tetragonal InO (indium monoxide) in I4/mmm; HSE06; calculated band gap: 1.6 eV
tetragonal BaLa2PtO5 in P4/mbm; r2SCAN; calculated direct band gap: 3.04 eV
tetragonal ZrBi2 in I4/mmm; r2SCAN+rVV10; net spin moment: 0.0 μ_B/atom
paraelectric tin thiohypodiphosphate; r2SCAN+rVV10, calibrated; ¹¹⁹Sn isomer shift: 3.90 mm/s
rhombohedral BaSr2(PO4)2 in R-3m; HSE06; calculated direct band gap: 7.54 eV; calculated Eg (with SOC): 7.36 eV
orthorhombic Mn2CoGe in Imm2; r2SCAN; net spin moment: 0.0 μ_B/atom; vs measured: Mn2CoGe (F-43m): saturation moment per atom 0.7475 μB (polycrystal, 5 K, SQUID)
monoclinic Ba7Au5 in C2/m; r2SCAN; bulk modulus K: 23 GPa
monoclinic CuSn2As3(010) in Cc; r2SCAN+rVV10; surface energy per unit area: 0.8 J/m2
rhombohedral Li8PdO6 in R-3; HSE06; calculated band gap: 3.5 eV
triclinic Zr6RuO in P-1; r2SCAN; density ρ: 7.19 g/cm^3; E_hull (compound itself excluded from the hull): 56 meV per atom; cohesive energy of the solid: 6.30 eV per atom; total density of states (TDOS) at EF: 0.47 per eV per atom
Ca2AgGa7 in P-4m2, (111) surface; r2SCAN; surface energy per unit area: 0.8 J/m2
Mg3Nb2O8 in I41/a, (121) surface; r2SCAN; ionization energy: 6.7 eV
cubic AgMn4Se8 in F-43m; r2SCAN; average volume per atom: 22 Å³/atom
hexagonal LaCdGa in P6_3/mmc; r2SCAN; density ρ: 6.91 g/cm^3; E_hull (compound itself excluded from the hull): 52 meV per atom; cohesive energy of the solid: 3.18 eV per atom; total density of states (TDOS) at EF: 0.36 per eV per atom
rhombohedral CaVO2 in R-3m; r2SCAN; shear modulus μ: 97 GPa; Young modulus: 241 GPa
rhombohedral Al3O3N in R-3m; r2SCAN; electronic part of the relative permittivity at the r²SCAN level: 3.38